Simulation summary

GaP, thin (110)-oriented layer, thickness ≈ 8 Å, N substituted for the outermost P by HSE06 hybrid DFT → computed smallest direct gap 0.762 eV
rutile GeO2, (110) surface plane, film 15.7 angstroms in thickness by HSE06@PBE → computed smallest direct gap 3.184 eV; vs lab value: bulk GeO2 (rutile, P42/mnm): band gap = 4.68 eV
rutile-type SiO2 by DFT (PBE) → computed smallest direct gap 5.289 eV; vs lab value: optical gap = 8.75 eV (single crystal, 290 K, optical absorption threshold)
trigonal SnSSe (P3m1), nanosheet, 2L by PBE0@PBE → computed smallest direct gap 2.544 eV
tetragonal ZrO2, (100) surface plane, film 5.4 angstroms in thickness by DFT (PBE) → computed smallest direct gap 2.545 eV; vs lab value: ZrO2 (tetragonal, P42/nmc): smallest direct gap = 5.87 eV (film, nanostructure, 5 nm layers in Al2O3 nanolaminate, Al2O3 absorption subtracted, optical transmission and reflection)
Pb5S4Se (R-3m), (11-20) surface, 4.3 Å film by BLYP → computed smallest direct gap 1.681 eV
monoclinic ordered In0.2Ga0.4Al0.4As (Cm), (010) surface plane, film 8.2 angstroms in thickness by HSE06@PBE → computed smallest direct gap 1.927 eV
trigonal ordered ZnSe0.5Te0.5 (P3m1), (11-20) surface plane, film 4.2 angstroms in thickness by HSE06@PBE → computed smallest direct gap 3.505 eV; vs lab value: bulk ZnSe0.5Te0.5 (alloy, F-43m): band gap = 2.3 eV